First-principles data

Q: What does rev-vdW-DF2 give for Ge<sub>2</sub>BiInS<sub>5</sub> in P3m1?
A: The computed lowest direct bandgap is 0.735 eV.

Task: estimate the HSE06@PBE result for SiGe<sub>5</sub>N<sub>8</sub> in Pm (+1.5% uniaxial strain along [001], other dimensions held).
Answer: computed lowest direct bandgap 3.811 eV

Q: What does GW (G₀W₀@PBEsol) give for wurtzite BeTe in P63mc (+1.5% biaxial strain in the (0001) plane)?
A: The computed lowest direct bandgap is 3.482 eV.
When unstrained BeTe (F-43m) is measured, the smallest direct gap is 4.2 eV.

Task: estimate the DFT (PBE) result for strontium cadmium phosphide (SrCd<sub>2</sub>P<sub>2</sub>) in P-3m1.
Answer: computed lowest direct bandgap 0.714 eV
Experiment gives SrCd2P2 (P-3m1) a band gap of 1.29 eV (a direct gap, at 298 K, by photoluminescence, on a powder).

Task: estimate the HSEsol result for bismuth niobium carbide (BiNbC<sub>2</sub>) in P6<sub>3</sub>mc.
Answer: computed lowest direct bandgap 1.717 eV

Q: What does PBE+D3(BJ) give for InGaSeTe in P3m1 (+0.75% shear strain between [0001] and [11-20]) (remark: doubtful: the gap is so narrow that the bands may be crossed or inverted)?
A: The computed lowest direct bandgap is 0.061 eV.

Q: What does hybrid DFT (HSE06) give for Be<sub>2</sub>PI in P3m1 (on the lattice of Be2AsI)?
A: The computed lowest direct bandgap is 3.365 eV.

Task: estimate the DFT (PBEsol) result for Cs4PbCl6 in R-3c (-0.8% biaxial strain in the (11-20) plane).
Answer: computed lowest direct bandgap 4.247 eV
When unstrained Cs4PbCl6 (R-3c) is measured, the optical gap is 4.17 eV (polycrystal, optical absorption).

Q: What does PBE0 give for SnSiO<sub>4</sub> in I4<sub>1</sub>md (+1% uniaxial strain along [001])?
A: The computed lowest direct bandgap is 4.561 eV.

Task: estimate the hybrid DFT (HSE06) result for Ge<sub>2</sub>ZrTiO<sub>6</sub> in Pmm2.
Answer: computed lowest direct bandgap 3.337 eV

Q: What does LAK give for Ba2SnTiO6 in Pmm2?
A: The computed lowest direct bandgap is 3.252 eV.

Q: What does DFT (PBE) give for Al2LuO6Y in I-42m (at 10 GPa)?
A: The computed lowest direct bandgap is 3.817 eV.

Q: What does PBE0@PBE give for a sheet of Sn<sub>2</sub>SSe<sub>3</sub>?
A: The computed lowest direct bandgap is 2.192 eV.

Q: What does GW (G₀W₀@PBE) give for Mg3CTe in Pm-3m (+1.2% biaxial strain in the (001) plane)?
A: The computed lowest direct bandgap is 1.103 eV.

Task: estimate the r²SCANh result for HT-lithium cobalt dioxide.
Answer: computed lowest direct bandgap 3.240 eV

Q: What does DFT (LDA) give for Sn<sub>2</sub>GeSiO<sub>8</sub> in I-4?
A: The computed lowest direct bandgap is 1.484 eV.

Task: estimate the RPBE result for rubidium barium iodide (RbBaI<sub>3</sub>) in Pnma (on the lattice of RbPbI3).
Answer: computed lowest direct bandgap 3.416 eV

Q: What does r²SCAN0 give for indium aluminum antimonide (InAl<sub>2</sub>Sb<sub>3</sub>) in P1 (+1.5% uniaxial strain along [001])?
A: The computed lowest direct bandgap is 2.367 eV.

Q: What does LAK give for MgO in Fm-3m (+4.5% biaxial strain in the (111) plane)?
A: The computed lowest direct bandgap is 4.884 eV.
When unstrained MgO (Fm-3m) is measured, the band gap is 7.8 eV.

Q: What does HSEsol give for lead zinc telluride (PbZnTe<sub>2</sub>) in I4/mcm?
A: The computed lowest direct bandgap is 0.369 eV.

Q: What does HSE06@PBE give for rock-salt TlBr in Fm-3m (+1.2% uniaxial strain along [001])?
A: The computed lowest direct bandgap is 2.541 eV.
In experiments on unstrained TlBr (Pm-3m), the smallest direct gap is 3.02 eV.

Q: What does PBE0@PBE give for lithium tin oxide (Li<sub>4</sub>SnO<sub>4</sub>) in P-1?
A: The computed lowest direct bandgap is 4.925 eV.

Task: estimate the hybrid DFT (HSE06) result for indium aluminum gallium arsenide (In<sub>2</sub>AlGaAs<sub>4</sub>) in P3m1 (at 3 GPa).
Answer: computed lowest direct bandgap 1.054 eV

Task: estimate the HSE06+D3(BJ) result for LaCuOS in P4/nmm.
Answer: computed lowest direct bandgap 2.873 eV
In the lab, it shows a band gap of 3.1 eV.

Task: estimate the HSE06@PBE result for lithium zinc antimonide (LiZnSb) in P6<sub>3</sub>mc (+1.2% uniaxial strain along [010]).
Answer: computed lowest direct bandgap 0.991 eV

Task: estimate the HSE06@PBE result for hafnium zirconium oxide (HfZr<sub>3</sub>O<sub>8</sub>) in P-4m2 (+2.4% uniaxial strain along [001]).
Answer: computed lowest direct bandgap 6.213 eV

Task: estimate the PBEsol+U result for HfZrGe<sub>2</sub>O<sub>8</sub> in I-4.
Answer: computed lowest direct bandgap 3.885 eV

Q: What does HSE06@PBE give for cadmium zinc sulfide (Cd<sub>3</sub>ZnS<sub>4</sub>) in Cm (+2.4% uniaxial strain along [100], other dimensions held)?
A: The computed lowest direct bandgap is 2.098 eV.

Q: What does DFT (PBE) give for yttrium nickel bismuth antimonide (Y<sub>2</sub>Ni<sub>2</sub>BiSb) in R3m (-1.5% biaxial strain in the (0001) plane)?
A: The computed lowest direct bandgap is 1.002 eV.

Q: What does PBE0 give for Ge3N4 in P31c (+4.5% biaxial strain in the (0001) plane, other dimensions held)?
A: The computed lowest direct bandgap is 3.376 eV.

Q: What does DFT (LDA) give for indium scandium aluminum nitride (In<sub>2</sub>Sc<sub>3</sub>Al<sub>3</sub>N<sub>8</sub>) in Pm (on the lattice of In2Ga3Al3N8)?
A: The computed lowest direct bandgap is 1.731 eV.

Q: What does DFT (LDA) give for indium aluminum oxide (InAlO<sub>3</sub>) in R3m?
A: The computed lowest direct bandgap is 2.180 eV.